Calculations on Ag2Ga2S3Te in C2 ((010) plane strained biaxially by +0.75%) with OFR2 yield a cell volume per atom of 23.1 Å^3/atom. With PBEsol, we obtain for PbBiO2I in I4mm a cell volume per atom of 21.8 Å^3/atom. With LDA, we obtain for NaAsF6 in R-3 a cell volume per atom of 12.1 Å^3/atom. With SG4, we obtain for BaLiBSe3 in C2/m (at 6 gigapascals) a cell volume per atom of 20.7 Å^3/atom. Calculations on Sn7S2Se2Te3 in R-3m with r2SCAN yield a cell volume per atom of 28.4 Å^3/atom. In the lab, MgAl2O4 (Fd-3m) shows a volume of 9.45 Å³/atom (diffraction). With PET-OMAD-S (machine-learned potential), we obtain for the magnesium aluminum oxide MgAl2O4 in Imma a cell volume per atom of 9.4 Å^3/atom. With optB88-vdW, we obtain for TiTaGaC in P-3m1 (remark: doubtful: the cell isn't fully relaxed) a cell volume per atom of 14.1 Å^3/atom. With r²SCAN0, we obtain for the scandium gallium nitride Sc2Ga3N5 in Imm2 a cell volume per atom of 12.4 Å^3/atom. With MACE-MPA-0 (machine-learned potential), we obtain for the barium yttrium zirconium oxide Ba2YZrO6 in C2/m ((001) plane strained biaxially by -2.4%) a cell volume per atom of 16.0 Å^3/atom. With SevenNet-0 (machine-learned potential), we obtain for the silver zinc lead telluride Ag2ZnPbTe4 in I-4 a cell volume per atom of 34.7 Å^3/atom. With PBEsol, we obtain for the Ti-W compound TiW3 in Fm-3m a cell volume per atom of 15.5 Å^3/atom. With revTPSS, we obtain for Ag3AuTeSe in R3 ((0001) plane strained biaxially by -0.8%) a cell volume per atom of 22.8 Å^3/atom. Calculations on the La-Rh compound La2Rh in Pnnm with BEEF-vdW yield a cell volume per atom of 33.4 Å^3/atom. Experimentally, unstrained AgCNS (Pnnm) has a volume of 20.16 Å³/atom (diffraction). With HSE06, we obtain for AgCNS in Pnnm ((001) plane strained biaxially by -1.5%) a cell volume per atom of 21.7 Å^3/atom. With HISS, we obtain for NiCo2Pt in P4/mmm a cell volume per atom of 13.2 Å^3/atom. With rev-vdW-DF2, we obtain for CS2 in Cmce (at 1.5 gigapascals) a cell volume per atom of 21.8 Å^3/atom. With PBEsol+D3(BJ), we obtain for the lithium barium sulfide Li2BaS2 in I4/mmm a cell volume per atom of 19.0 Å^3/atom. Calculations on the hafnium germanide Hf2Ge in I4/mcm with PBEsol yield a cell volume per atom of 18.8 Å^3/atom. Calculations on Ti2CuIn in P4/mmm with HSE12s yield a cell volume per atom of 16.9 Å^3/atom. With r²SCAN+D3(BJ), we obtain for BaAs2O4 in R-3m a cell volume per atom of 16.9 Å^3/atom. Calculations on the V-W-Ir-Au compound VWIrAu in Pmmm with vdW-DF-cx yield a cell volume per atom of 14.8 Å^3/atom. As measured, CO2 (Pa-3) at ambient pressure has a volume of 14.82 Å³/atom (150 K, diffraction). With PET-OMAD-S+D3(BJ) (machine-learned potential), we obtain for CO2-I (at 4 gigapascals) a cell volume per atom of 11.4 Å^3/atom. Calculations on the sodium tantalum bismuth oxide Na2TaBiO6 in R3 with r2SCAN yield a cell volume per atom of 12.4 Å^3/atom. With r2SCAN, we obtain for the silver sulfide AgS2 in Pa-3 a cell volume per atom of 19.8 Å^3/atom. In the lab, V2O3 (R-3c) shows a volume of 9.88 Å³/atom (diffraction). With r²SCAN+D3(BJ)-ATM, we obtain for karelianite (V2O3) a cell volume per atom of 9.9 Å^3/atom. With vdW-DF3-opt2, we obtain for ScAsS in P4/nmm a cell volume per atom of 17.9 Å^3/atom. Calculations on the Ta-Mo-Ni compound Ta2MoNi in P4/mmm with EAM (force field) yield a cell volume per atom of 15.5 Å^3/atom. Measurements on MgH2 (P42/mnm) find a volume of 10.27 Å³/atom (diffraction). With PBEsol, we obtain for α-MgH2 in P42/mnm a cell volume per atom of 10.0 Å^3/atom. With r²SCAN-L, we obtain for hexagonal Ni3In a cell volume per atom of 12.9 Å^3/atom. With PBEsol, we obtain for the gold arsenide Au3As in Pm-3m a cell volume per atom of 28.6 Å^3/atom. Calculations on TlPS2TeSe in P1 with SCAN+rVV10 yield a cell volume per atom of 28.3 Å^3/atom. With LDA, we obtain for Ta3W5 in Im-3m a cell volume per atom of 15.9 Å^3/atom.